{"formula": "InGaZnO4", "sg": "R3m", "xc": "HSE06@PBE", "calculated maximum bandgap in the neighbourhood of the Fermi energy [eV]": 3.104, "calculated gap between the highest occupied and lowest unoccupied levels [eV]": 3.104, "lab value": "InGaZnO4 (R-3m): band gap 3.27 eV (powder, optical gap)"}
{"formula": "SnS2", "sg": "Fd-3m", "xc": "HSE06@PBE", "calculated band gap [eV]": 2.02, "lab value": "SnS2 (CdI2 type, P-3m1): band gap 2.22 eV (single crystal, 300 K, indirect, allowed transitions, optical absorption)"}
{"formula": "orthorhombic GeS", "case": "sheet, 3 layers", "xc": "PBEsol", "electron affinity (EA) [eV]": 3.62, "lab value": "GeS (Pnma): electron affinity 4.11 eV (photoemission ionisation energy minus band gap)"}
{"formula": "ordered Ge0.5Si2.5N4", "sg": "I-4", "case": "Sb_Si (site 2 of 2), 1 in 10", "xc": "PBE", "remark": "doubtful: the moment doesn't fit the electron count, so bands are partly filled on this k-mesh", "total spin magnetic moment of the cell [μ_B]": 0.777, "maximum atom-resolved spin moment [μ_B]": 0.142}
{"formula": "GeSiN2O", "case": "(100) film, about 10 Å thick (on the ordered crystal's own axes), with As for the outermost N", "xc": "PBEsol", "calculated lowest direct bandgap [eV]": 1.443}
{"formula": "NiPt", "sg": "R-3m", "case": "(10-10) surface, 5.5 Å film", "xc": "PBE", "E_surf [J/m2]": 1.88}
{"formula": "ordered Hg0.375Zn0.625S", "sg": "P3m1", "case": "Tl_Hg (site 3 of 3), 1 in 9", "xc": "LDA", "remark": "doubtful: the moment doesn't fit the electron count, so bands are partly filled on this k-mesh", "total spin magnetic moment of the cell [μ_B]": 0.875, "maximum atom-resolved spin moment [μ_B]": 0.126}
{"formula": "corundum V2O3", "sg": "R-3c", "xc": "rev-vdW-DF2+U", "calculated band gap [eV]": 0.00, "lab value": "V2O3 (C2/c): band gap 0.6 eV (at an unstated temperature)"}
{"formula": "ZnCuSe2", "sg": "R3m", "case": "(11-20) slab, 7.8 Å film", "xc": "PBE+D3(BJ)", "remark": "doubtful: it includes the strain energy of another functional's geometry", "E_surf [J/m2]": 0.65}
{"formula": "CdSnSb2", "sg": "R3m", "xc": "PBE", "mean density of states in a window of roughly ±0.2 eV centred on E_F [states/eV per atom]": 0.239, "mean magnitude of the group velocity on the Fermi surface [10⁵ m/s]": 4.322}
{"formula": "stishovite (SiO2)", "sg": "P42/mnm", "case": "(100) slab, 4.2 Å film", "xc": "RPBE+D3", "calculated lowest direct bandgap [eV]": 4.733, "lab value": "bulk SiO2 (P42/mnm): optical gap 8.75 eV (single crystal, 290 K, optical absorption threshold)"}
{"formula": "CdRbF3", "sg": "Pm-3m", "xc": "PBE", "longitudinal wave velocity of the polycrystalline aggregate [km/s]": 4.290, "v_t (polycrystal) [km/s]": 2.216, "Debye temperature Θ_D from the average sound velocity [K]": 280.6, "lab value": "longitudinal speed of sound 4.387 km/s (cubic perovskite, 298 K, Hill average of single-crystal elastic constants, ultrasonic pulse), transverse speed of sound 2.274 km/s (perovskite (cubic), 298 K, Hill average from single-crystal constants, ultrasonic pulse), Debye temperature 294.5 K (perovskite (cubic), 298 K, from elastic constants, from room-temperature elastic constants, Hill average)"}
{"formula": "Ta2MoCN2", "sg": "Amm2", "xc": "PBEsol", "Debye temperature Θ_D from the average sound velocity [K]": 572.9}
{"formula": "VTaN", "sg": "P4/nmm", "case": "(100) slab, 7.7 Å film", "xc": "PBE", "calculated band gap [eV]": 0.00}
{"formula": "ordered Mg0.2Zn0.8O", "sg": "R3m", "xc": "SevenNet-0+D3(BJ) (machine-learned potential)", "elastic stiffness constant C44 [GPa]": 31.94, "Poisson's ratio ν_H in the Hill approximation": 0.372}
{"formula": "NiTiSi", "sg": "F-43m", "xc": "PBE", "a-axis length [Å]": 5.577, "theoretical density [g/cm^3]": 5.155, "average nearest-neighbor distance ⟨d_NN⟩ [Å]": 2.415, "shortest interatomic distance [Å]": 2.415}
{"formula": "ordered Hf0.5Zr0.5O2", "sg": "P21", "case": "(100) slab, 10.2 Å film", "xc": "WC", "ionisation energy [eV]": 7.11}
{"formula": "AlAs", "case": "(110) slab, 12.2 Å film", "xc": "HSE06@PBE", "electron affinity (EA) [eV]": 4.02, "lab value": "AlAs (zincblende, F-43m): electron affinity 3.5 eV (298 K)"}
{"formula": "ScAgP2S6", "sg": "P-31c", "case": "sheet, 2 layers", "xc": "rev-vdW-DF2", "ionisation energy [eV]": 6.38}
{"formula": "Ti2HfSnO8", "sg": "P3m1", "xc": "MS2", "remark": "doubtful", "electron band mass [m_0]": 4.71}
{"formula": "PbAl2CaSi", "sg": "P3m1", "case": "(11-20) slab, 4.3 Å film", "xc": "PBEsol", "remark": "doubtful: it includes the strain energy of another functional's geometry", "E_surf [J/m2]": 0.67}
{"formula": "ordered W0.5Mo0.5O3", "sg": "Pmn21", "xc": "PBE", "electron band mass [m_0]": 0.76}
{"formula": "Sn3C5", "sg": "P-43m", "xc": "r2SCAN", "remark": "doubtful: it includes the strain energy of another functional's geometry", "enthalpy of formation [eV per atom]": 1.16}
{"formula": "ordered Hf0.5Ti0.5Si2", "sg": "Amm2", "xc": "MACE-MPA-0 (machine-learned potential)", "minimum optical phonon frequency ω_min at the Γ point (imaginary modes negative) [cm^-1]": 131.2}